Computed values

Within PBE, LaN$_{2}$Y (P4/mmm) is found to have a volume of 17 Å³ per atom.
Within LDA, ordered TiSe$_{0.75}$Te$_{1.25}$ (P3m1) is found to have a density of states within about 0.4 eV of the Fermi level of 0.644 states/eV per atom.
Within r²SCAN, O$_{2}$Ti (P3$_{2}$21) is found to have an energy relative to the P3121 structure of -0.01 meV/atom.
Be$_{3}$Se$_{4}$Zn (P3m1) was studied in revTPSS (remark: doubtful: it includes the strain energy of another functional's geometry), where its formation energy equals -0.7 eV per atom.
Within SevenNet-0 (machine-learned potential), BiO$_{6}$Pb$_{2}$Sc (P4/mmm) is found to have a formation energy of -1.6 eV per atom.
O$_{4}$SnZr (Cmmm) was studied in LDA, where its density equals 6.181 g/cm³, its mean distance to the nearest neighbour equals 2.064 Å, its lattice constant a equals 6.752 Å, its lattice constant b equals 6.817 Å, its lattice constant c equals 3.198 Å and its mean distance from the Zr site to its 6 nearest neighbours equals 2.080 Å.
Within r²SCAN, Pb2ZrTiO6 (P4mm) (+1.2% biaxial strain in the (001) plane) is found to have a volume of 14 Å³ per atom.
Within PBEsol, B32 LiZn (remark: without LO-TO splitting) is found to have a highest zone-center phonon frequency of 412 cm⁻¹.
ordered Ta$_{0.5}$Nb$_{0.5}$N (Pmm2) (+3% equibiaxial strain in (001), other strain components zero) was studied in PBE, where its energy relative to the unstrained cell equals 46.92 meV/atom and its mean in-plane stress, positive in tension equals 21.34 GPa.
Within PBE, CoNiSi2 (Pmm2) is found to have a density of states within about 0.2 eV of the Fermi level of 0.370 states/eV per atom, a mean Fermi velocity of 3.904 10⁵ m/s, a spin polarisation near the Fermi level of -25.44 % and a largest spin moment on one atom of 0.330 μB.
Within HSE06@PBE, O$_{5}$Ta$_{2}$ (Cm) (+1.5% [001] uniaxial strain) is found to have a computed smallest direct gap of 4.966 eV. Experiment gives unstrained O5Ta2 (Amm2) a band gap of 4.0 eV (powder, diffuse reflectance).
Within optB88-vdW, BaCa$_{2}$O$_{9}$Sn$_{3}$ (P4/mmm) is found to have a formation energy of -2.4 eV per atom.
Within GFN1-xTB (tight binding), a free-standing 2D crystal of ordered WS$_{1.5}$Se$_{0.5}$ (uniaxial strain of +1.5% parallel to the shortest primitive vector) is found to have an energy relative to the unstrained cell of 2.247 meV/atom and a uniaxial stress, positive in tension of 1.562 N/m.
Within PET-OMat-S (machine-learned potential), CoFe$_{7}$ (Cmmm) (remark: without LO-TO splitting) is found to have a highest zone-center phonon frequency of 305 cm⁻¹.
Within PBE, a free-standing 2D crystal of Hf$_{3}$Se$_{8}$V (remark: doubtful) is found to have a formation energy of -1.2 eV per atom.
Within PBE, Sr2PtTeO6 (I4/m) (-1.5% biaxial strain in the (100) plane) is found to have a lattice constant c of 8.245 Å, a density of 7.201 g/cm³, a mean distance to the nearest neighbour of 2.170 Å, a shortest distance from Pt to its first shell of neighbours of 2.059 Å, a longest distance from Pt to its first shell of neighbours of 2.070 Å and a strain normal to the (100) plane of 1.662 %.
Within r²SCAN, C11b Si$_{2}$W (biaxial ε$_{∥}$ = -3.6%, (001) plane) is found to have a volume of 13 Å³ per atom. When unstrained Si2W (I4/mmm) is measured, the volume is 13.48 Å³/atom (diffraction).
Within PBEsol, ordered SrHf$_{0.5}$Zr$_{0.5}$O$_{3}$ (P4/mmm) (at 5 GPa) is found to have a volume of 14 Å³ per atom.
Within PET-OMAD-S (machine-learned potential), MgZnO2 (P-4m2) (+1.8% shear strain between [100] and [001]) is found to have an energy relative to the unstrained cell of 0.787 meV/atom and a shear stress of 1.176 GPa.
MnO$_{4}$V (Pmn2$_{1}$) (+4.5% [100]/[001] shear strain) was studied in PBE, where its density of states within about 0.4 eV of the Fermi level equals 0.336 states/eV per atom, its spin polarisation near the Fermi level equals 66.83 %, its largest spin moment on one atom equals 2.470 μB, its energy relative to the unstrained cell equals 3.042 meV/atom and its shear stress equals 2.445 GPa.
ordered In$_{0.5}$Al$_{0.5}$N (I$\bar{4}$2d) (biaxial ε$_{∥}$ = +3.6%, (001) plane) was studied in PBEsol, where its volume equals 13 Å³ per atom.
CdCu2O3 (P3m1) (+1.6% biaxial strain in the (0001) plane) was studied in SevenNet-l3i5 (machine-learned potential), where its energy relative to the unstrained cell equals 3.256 meV/atom and its mean in-plane stress, positive in tension equals 2.457 GPa.
Within PBEsol, AlBN$_{2}$ (P3m1) (-4.5% equibiaxial strain in (0001), other strain components zero) is found to have a computed smallest direct gap of 4.890 eV.
CHfNTi (R3m) (+1.5% [0001] uniaxial strain) was studied in PET-OMAD-S (machine-learned potential), where its energy relative to the unstrained cell equals 2.726 meV/atom and its uniaxial stress, positive in tension equals 5.463 GPa.
Sc5VN6 (P-3m1) was studied in PBE, where its volume equals 11 Å³ per atom.
rock-salt AlP (Fm-3m) was studied in PBEsol+D3 (remark: without LO-TO splitting), where its highest zone-center phonon frequency equals 260 cm⁻¹. When AlP (F-43m) is measured, the zone-centre TO phonon is 440 cm⁻¹ (300 K).
CoF$_{4}$Ni (Cmmm) (biaxial ε$_{∥}$ = +2.4%, (001) plane) was studied in LDA+U (remark: doubtful: the cell isn't fully relaxed), where its net magnetic moment equals 0.2 μB per atom.
Within rVV10, TiReTe4 (P-6m2) (at 0.5 GPa) is found to have a density of states within about 0.2 eV of the Fermi level of 0.714 states/eV per atom, a spin polarisation near the Fermi level of 4.80 % and a largest spin moment on one atom of 0.198 μB.
Within PBEsol, NbO$_{4}$V (P$\bar{4}$m2) (using the ScNbO$_{4}$ cell parameters) is found to have a density of states within about 0.2 eV of the Fermi level of 0.325 states/eV per atom, a spin polarisation near the Fermi level of 85.41 % and a largest spin moment on one atom of 1.707 μB.
Within PBE+D3(BJ), GeI$_{2}$LaY (R3m) (biaxial ε$_{∥}$ = +1%, (0001) plane) is found to have a volume of 34 Å³ per atom.
Within PBEsol, Al$_{2}$NP (P$\bar{4}$m2) (biaxial ε$_{∥}$ = +1.6%, (110) plane) (remark: doubtful) is found to have a density of states within about 0.2 eV of the Fermi level of 0.108 states/eV per atom.
Within PBEsol, ordered Mg$_{0.5}$Cd$_{0.5}$Te$_{0.75}$Se$_{0.25}$ (C2) is found to have a mean electron effective mass of 0.13 electron masses.